C11: theory against experiment

Gd3Fe5O12 garnet: calculated: r²SCAN 264.4 GPa; PET-OMat-S (machine-learned potential) 235.8 GPa | experiment: 273.1 GPa (garnet, 298 K)
α-MoSi2 (I4/mmm): calculated: OFR2 412 GPa; BEEF-vdW 395 GPa; r²SCAN 420 GPa; HSE 444 GPa; optB88-vdW 378 GPa; GGA-PBE 394 GPa; GGA-PBEsol 416 GPa; LDA 428 GPa | experiment: 417 GPa; 410 GPa (C11b, single crystal, 0 K values)
skutterudite LaRu4Sb12: calculated: LDA 221 GPa; HSE 222 GPa; GGA-PBEsol 211 GPa; GGA-PBE 188 GPa; SCAN 215 GPa; r²SCAN 208 GPa; AM05 210 GPa; PBE0 225 GPa | experiment: 167.6 GPa (single crystal, 77 K, ultrasound)
Se (P3121): calculated: LDA 53.51 GPa; PBE+D3(BJ) 35.7 GPa; GGA-PBEsol 36.97 GPa; PET-OMat-S+D3(BJ) (machine-learned potential) 34.61 GPa; PBE+D3 23.79 GPa; r²SCAN+rVV10 22.61 GPa; PBEsol+D4 52.61 GPa; AM05 16.47 GPa | experiment: 18.7 GPa (hexagonal, single crystal, 300 K); 19.8 GPa (at room temperature, on a single crystal); 18.6 GPa (trigonal, single crystal, 298 K)
Cu (Fm-3m): calculated: GGA-PBE 174.6 GPa; SCAN 200 GPa; LDA 234.3 GPa; r²SCAN+rVV10 211.9 GPa; r²SCAN 200.8 GPa; r²SCANh 189 GPa; BLYP 144 GPa; GGA-PBEsol 205.6 GPa | experiment: 168.4 GPa (single crystal, 300 K); 169 GPa; 170 GPa (fcc, single crystal, listed beside 0 K calculations)
spessartine (Mn3Al2Si3O12): calculated: GGA-PBE 268 GPa; HSEsol 318 GPa; LDA 307 GPa; GGA-PBEsol 286 GPa; optB86b-vdW 286 GPa; HSE 303 GPa; PBE0 304 GPa; r²SCAN 307 GPa | experiment: 309.5 GPa (spessartite, garnet, single crystal, 298 K, 95 mol% spessartite)
rock-salt RbF: calculated: PBE0 54 GPa; rVV10 70.3 GPa; LDA 82.7 GPa; GGA-PBEsol 59.85 GPa; optB88-vdW 67.9 GPa; r²SCAN 64.8 GPa; SCAN 69.76 GPa; GGA-PBE 50.1 GPa | experiment: 55.2 GPa (NaCl type, single crystal, 298 K)
EuB6 (Pm-3m): calculated: rVV10 438 GPa; GGA-PBE 436 GPa; PBE0 446 GPa; r²SCAN 455 GPa; r²SCAN+D3 464 GPa; LDA 475 GPa; HSE 446 GPa; BLYP 413 GPa | experiment: 415 GPa (single crystal, 200 K, ultrasonic)